Simulation summary

Within r2SCAN, AlAsBGa2N3 (#6) is found to have an average volume per atom of 12 Å³ per atom. Within r2SCAN, As2CaLaPt2 (#164) is found to have an average volume per atom of 22 Å³ per atom. BCGaRh2Y (#42) was studied in HSE06, where its average volume per atom equals 14 Å³ per atom. Within PBEsol, GeMoSi (#123) is found to have an average volume per atom of 14 Å³ per atom. Within r2SCAN, AsIn5N2PSb (#8) is found to have an average volume per atom of 23 Å³ per atom. Within PBEsol, ZnCdTe2 (Pmc21) is found to have an average volume per atom of 31 Å³ per atom. ClCuO2Sr2 (#166) was studied in r2SCAN+rVV10, where its average volume per atom equals 21 Å³ per atom. In experiments on ClCuO2Sr2 (P3121), the volume is 21.34 Å³/atom (diffraction). Within PET-OMAD-S (machine-learned potential), OZr2 (#164) is found to have an average volume per atom of 16 Å³ per atom.